KCuAu2S2 [P21/m]
functional: HSE06
calculated lowest direct bandgap: 2.33 eV

orthorhombic Br2 Cl1 K1 [#62]
functional: HSE06
calculated lowest direct bandgap: 3.59 eV

rhombohedral Re6 Se11 Sn2 [#167]
functional: HSE06
calculated lowest direct bandgap: 1.51 eV

rhombohedral NaAsF₆ (sodium hexafluoroarsenate(V)) [#148]
functional: HSE06
calculated lowest direct bandgap: 8.41 eV

orthorhombic PbBiO₂I (lead bismuth oxyiodide) [#65]
functional: HSE06
calculated lowest direct bandgap: 3.22 eV
ρ: 8.37 g/cm³

KCl2F [R3m]
functional: HSE06
calculated lowest direct bandgap: 4.43 eV
ρ: 1.83 g/cm³
formation energy with respect to competing phases: 37 meV atom⁻¹

hexagonal zinc thioindate [#156]
functional: r²SCAN
calculated lowest direct bandgap: 0.49 eV
experimental value: ZnIn2S4 (hexagonal, P63mc): band gap 2.5 eV (powder, 300 K, UV-Vis diffuse reflectance)

hexagonal H1 Lu1 Se1 [#187]
functional: HSE06
calculated lowest direct bandgap: 2.72 eV

AlF3 [I4132]
functional: r2SCAN+rVV10
calculated lowest direct bandgap: 9.13 eV
experimental value: AlF3 (R-3c): band gap 11.0 eV (approximate value)

LuScW2N6 [Cm]
functional: HSE06
calculated lowest direct bandgap: 2.56 eV
calculated band gap with SOC: 2.36 eV

MgSc2Te4 [Fd-3m]
functional: HSE06
calculated lowest direct bandgap: 1.13 eV

orthorhombic Br5 Cs1 Pb2 [#65]
functional: HSE06+D3
calculated lowest direct bandgap: 2.54 eV
ρ: 5.21 g/cm³
formation energy with respect to competing phases: 71 meV atom⁻¹

rhombohedral Ag1 F4 H3 [#148]
functional: HSE06
calculated lowest direct bandgap: 4.54 eV

TlAsSe2 [R-3m]
functional: HSE06
calculated lowest direct bandgap: 0.50 eV

monoclinic Ag₂Cr₂O₇ (disilver dichromate) [#12]
functional: HSE06
calculated lowest direct bandgap: 2.06 eV

trigonal As2 Cu1 Lu1 Mg1 [#156]
functional: HSE06
calculated lowest direct bandgap: 1.97 eV
ρ: 6.79 g/cm³
formation energy with respect to competing phases: 15 meV atom⁻¹

claudetite II (arsenious oxide) [#14]
functional: HSE06+D3
calculated lowest direct bandgap: 4.74 eV
ρ: 4.13 g/cm³
formation energy with respect to competing phases: -108 meV atom⁻¹
experimental value: band gap 4.0 eV (monoclinic), density 4020 kg/m³ (monoclinic (claudetite II))

monoclinic B2 Cs1 O6 Ta1 [#8]
functional: HSE06
calculated lowest direct bandgap: 5.46 eV
ρ: 4.88 g/cm³

Zn4Si2O7(OH)2·H2O [Imm2]
functional: HSE06
calculated lowest direct bandgap: 5.49 eV

orthorhombic KHCO₂ (potassium methanoate) [#63]
functional: HSE06
calculated lowest direct bandgap: 6.12 eV

3R-MoSe2 [R3m]
functional: HSE06
calculated lowest direct bandgap: 1.89 eV
experimental value: MoSe2 (P63/mmc): smallest direct gap 1.42 eV (bulk)

HgIn2S4 [Fd-3m]
functional: HSE06
calculated lowest direct bandgap: 1.72 eV
ρ: 5.69 g/cm³
experimental value: smallest direct gap 1.75 eV (optical reflection), density 5.815 g/cm³ (spinel, calculated from lattice parameter, X-ray density)

RaSrMg2Se4 [Cm]
functional: PBEsol
calculated lowest direct bandgap: 2.19 eV

rhombohedral La1 Sb3 Sr3 [#161]
functional: r²SCAN
calculated lowest direct bandgap: 1.11 eV